Calculated properties

At the MACE-MPA-0 (machine-learned potential) level, NbTiSi4 in Amm2, no. 38 (-3% isotropic strain within the (001) plane) shows a volume per atom of 14.1 A^3/atom.

At the DFT (PBEsol) level, Sn4PbSe5 in I4/mmm, no. 139 (+2.25% uniaxial deformation along [100], cell otherwise fixed) shows a maximum distance from Se to its first-shell neighbors of 3.047 angstrom.

According to r2SCAN meta-GGA, a 2D slab of PtZrS2Te2 (remark: doubtful) has a WF of 4.57 eV.

According to GFN1-xTB (tight binding), ordered Si0.125Ge0.875 in P3m1, no. 156 (uniaxial [0001] strain of -1.5%) (remark: doubtful: the gap is so narrow that the bands may be crossed or inverted) has a computed minimum direct band gap of 0.176 eV.

According to SevenNet-0 (machine-learned potential), ordered Sn0.5Ge0.5Se0.75Te0.25 in P4/mmm, no. 123 has a volume per atom of 26.5 A^3/atom.

According to DFT (PBEsol), ordered CdSe0.75S0.25 in P-43m, no. 215 has a minimum optical phonon frequency ω_min at the Γ point (imaginary modes negative) of 42.49 cm-1.

At the r²SCAN+rVV10 level, BaMnSb2 in I4/mmm (-0.75% uniaxial strain along [001]) shows a volume per atom of 30.3 A^3/atom. In the lab, unstrained BaMnSb2 (I4/mmm) shows a volume of 31.22 Å³/atom (diffraction).

According to DFT (PBE), CuScS2 in P3m1, no. 156 (under 3 GPa) has an ε(0) of 19.5.

At the SCAN level, RuSnSr2O6 in I4/m, no. 87 (remark: doubtful: the run may have ended in a false, metastable or unconverged electronic or spin state) shows a magnetization M of 0.05 μB/atom.

At the DFT (PBE) level, ordered W0.5Mo0.5O2 in P-6m2, no. 187 (remark: doubtful: it includes the strain energy of another functional's geometry) shows a formation energy from the elements of -1.91 eV atom⁻¹.

At the DFT (PBEsol) level, NbTi2HfN4 in P2/m, no. 10 (under 4 GPa) shows a volume per atom of 10.0 A^3/atom.

At the DFT-LDA level, ordered Hf0.5Zr0.5S0.75Se1.25 in P3m1, no. 156 (+1% isotropic strain within the (0001) plane) (remark: doubtful: the gap is so narrow that the bands may be inverted) shows a hole effective mass mh* harmonically averaged over directions of 0.290 m0.

According to DFT (PBE), In2BAs3 in P3m1, no. 156 has a stiffness matrix element C33 of 141.1 GPa, a stiffness matrix element C44 of 26.79 GPa, a Voigt-Reuss-Hill Poisson ratio ν_VRH of 0.315, an estimated Vickers hardness (empirical correlation) of 3.691 GPa, a longitudinal sound velocity vl (polycrystalline) of 4.129 km/s and a shear sound speed (polycrystalline) of 2.148 km/s.

According to DFT (PBEsol), In5BN3P3 in Cm, no. 8 has an average distance from the In site to its first coordination shell of 2.342 angstrom.

At the PET-OMat-S (machine-learned potential) level, VO2 in Fm-3m, no. 225 shows a G_VRH of 131.6 GPa, a Hill-averaged Young's modulus of 338.2 GPa, a stiffness matrix element C11 of 599.5 GPa, a stiffness matrix element C12 of 94.27 GPa, a stiffness matrix element C44 of 82.33 GPa and a Voigt-Reuss-Hill Poisson ratio ν_VRH of 0.285.

According to DFT (PBEsol), Mn4TaSc in P-6m2, no. 187 has a DOS near EF (about ±0.4 eV) of 1.287 states/eV per atom.

According to HSE06 hybrid DFT, Ge2BiSbTe5 in R3m, no. 160 (under 1.5 GPa) (remark: doubtful: the step to a band edge, which was taken from another method's bands, may not hold here) has a computed minimum direct band gap of 0.397 eV.

At the r2SCAN meta-GGA level, cubic ZrCaO3 in Pm-3m, no. 221 shows a volume per atom of 13.9 A^3/atom. Experiment gives it a volume of 12.99 Å³/atom (diffraction).

According to DFT (PBEsol), PbCsIClBr in Pmmm, no. 47 has an electron effective mass m* of 0.16 m0.

At the r2SCAN meta-GGA level, ordered In0.5Al0.5P in P3m1, no. 156 (constrained to the InAlAs2 lattice) shows a G_VRH of 38.80 GPa, a Hill-averaged Young's modulus of 91.55 GPa, a stiffness matrix element C11 of 102.7 GPa, a stiffness matrix element C12 of 24.62 GPa and a stiffness matrix element C13 of 13.71 GPa.

According to SevenNet-l3i5 (machine-learned potential), ordered Hf0.5Zr0.5N in C2/m, no. 12 has an energy per atom referenced to the C2/m-ordered phase with 50% unlike pairs of -4.287 meV per atom.

According to DFT (PBE), Al7PAs6 in R3m, no. 160 has a unit cell dimension a of 4.028 angstrom, a lattice constant c of 69.06 angstrom, a mass density of 3.436 g/cm³, a mean nearest-neighbour distance of 2.457 angstrom, a smallest first-neighbour distance of arsenic of 2.471 angstrom and a maximum distance from As to its first-shell neighbors of 2.480 angstrom.

At the DFT-LDA level, ordered InOCl0.5Br0.5 in Pmm2, no. 25 (remark: doubtful: it includes the strain energy of another functional's geometry) shows a formation energy from the elements of -1.59 eV atom⁻¹.

According to TPSS, VTaSe5 in I4mm, no. 107 (under 6 GPa) has a DOS near EF (about ±0.2 eV) of 0.562 states/eV per atom and a maximum spin magnetic moment on a single atom of 0.000 μB.

According to PBE+D3(BJ), MgI2 in R-3m has a mass density of 4.580 g/cm³, a mean nearest-neighbour distance of 2.911 angstrom, a unit cell dimension a of 4.122 angstrom, a lattice constant c of 20.56 angstrom and an I-site bond length averaged over the 3 nearest neighbours of 2.911 angstrom. In experiments on MgI2 (P-3m1), the density is 4.43 g/cm³ (observed density).

At the AM05 level, H2TeO3 in P1 (at 10 GPa) shows a hole effective mass mh* harmonically averaged over directions of 1.700 m0.

At the DFT-LDA level, W3Ge2Si4 in Cm, no. 8 (+2.25% isotropic strain within the (100) plane) shows an elastic strain energy of 21.41 meV per atom and a ⟨σ∥⟩ (tension positive) of 11.19 GPa.

At the DFT (PBE) level, AgLi4Cl5 in I4/mmm, no. 139 shows a formation energy from the elements of -1.54 eV atom⁻¹.

According to GW (G0W0 from PBE), HgAs2O6 in P-31m, no. 162 (+2.25% isotropic strain within the (0001) plane) has a computed band gap of 1.71 eV.

At the DFT (PBEsol) level, InPd3 in Pm-3m, no. 221 shows a formation energy from the elements of -0.44 eV atom⁻¹. Experimentally, InPd3 (I4/mmm) has a formation enthalpy of -212.6 kJ/mol (powder, 320 K, liquid-tin solution calorimetry).

At the HSE06 hybrid DFT level, ordered InAs0.8Sb0.2 in I-4m2, no. 119 shows a computed minimum direct band gap of 0.313 eV.

According to DFT (PBEsol), rhombohedral FeBiO3 (+0.75% isotropic strain within the (0001) plane) has a unit cell dimension a of 5.586 angstrom, a lattice constant c of 13.55 angstrom, a mass density of 8.514 g/cm³, a mean nearest-neighbour distance of 2.015 angstrom, a smallest first-neighbour distance of bismuth of 2.305 angstrom and a maximum distance from Bi to its first-shell neighbors of 2.454 angstrom. Experiment gives unstrained FeBiO3 (R3c) a = 5.571, c = 13.872 Å (ceramic, 298 K, XRD Rietveld refinement) and a density of 8.31 g/cm³ (polycrystal, pycnometer).